Calculations on W4BTe (I-4m2) with PET-MAD-S 1.6 (machine-learned potential) (remark: without LO-TO splitting) yield a top optical phonon of 261 cm-1. Calculations on Al3PAsSb (P3m1) with PET-OMAD-S (machine-learned potential) yield an energy of formation of -0.32 eV/atom. With PBE, we obtain for Mn3Fe5 (Im-3m) an energy of formation of 0.08 eV/atom. With vdW-DF-cx, we obtain for a freestanding sheet of ordered PbS0.5Se0.5 (+4% uniaxial strain along a shortest lattice vector, other dimensions held) a computed smallest direct gap of 1.369 eV. With PBEsol, we obtain for MnVCS (P3m1) (+1.2% biaxial strain in the (0001) plane) a net moment of 0.45 μB/atom. Calculations on Al5Cr (P6_322) (+1.5% biaxial strain in the (0001) plane) with SCAN yield a density of states within about 0.4 eV of the Fermi level of 0.314 states/eV per atom. Calculations on trigonal Te (P3_121) (+2.4% biaxial strain in the (0001) plane, other dimensions held) with PBE+D3(BJ) yield a mean distance to the nearest neighbour of 2.907 Å, a shortest distance from Te to its first shell of neighbours of 2.907 Å and a longest distance from Te to its first shell of neighbours of 2.907 Å. Calculations on a freestanding sheet of ordered As2Se1.5S1.5 (+2% uniaxial strain along a shortest lattice vector) with PBEsol (remark: doubtful: it relaxed to a cell whose proportions differ from the given one's by over 8%) yield an electron affinity of 3.70 eV. Calculations on ZrTiO4 (Pmma) with PBEsol yield a computed smallest direct gap of 2.193 eV. As measured, ZrTiO4 (alloy, Pbcn) has a band gap of 3.65 eV (diffuse reflectance at room temperature). With optB88-vdW, we obtain for MoCoSc2O6 (C2/m) a net moment of 0.28 μB/atom. With PBEsol, we obtain for Sn2ZrHfS8 (C2/m) (remark: doubtful: the gap is so narrow that the bands may be inverted) a mean electron mass of 0.17 m_e. With PBEsol+D3(BJ), we obtain for MgSeO4 (Cmcm) (+1.5% biaxial strain in the (001) plane) an energy relative to the unstrained cell of 2.756 meV/atom and a mean in-plane stress, positive in tension of 2.430 GPa. With PET-MAD-S 1.6 (machine-learned potential), we obtain for Zn2Ag2LaNa (Cm) a volume of 21.6 Å³/atom. With PBE, we obtain for BeCo (Pm-3m) a volume of 8.7 Å³/atom. Experimentally, it has a volume of 8.85 Å³/atom (diffraction). Calculations on WSe3 (Pm-3m) with PET-MAD-S 1.6 (machine-learned potential) yield a shear modulus (Hill average) of 22.73 GPa, a Young's modulus (Hill average) of 62.26 GPa, an elastic constant C11 of 176.4 GPa, an elastic constant C12 of 31.25 GPa and an elastic constant C44 of 7.61 GPa. With PBEsol, we obtain for ordered In0.5Al0.5Sb (P3m1) (remark: doubtful: the gap is so narrow that the bands may be inverted) a hole mass (harmonic mean over directions) of 0.068 m_e.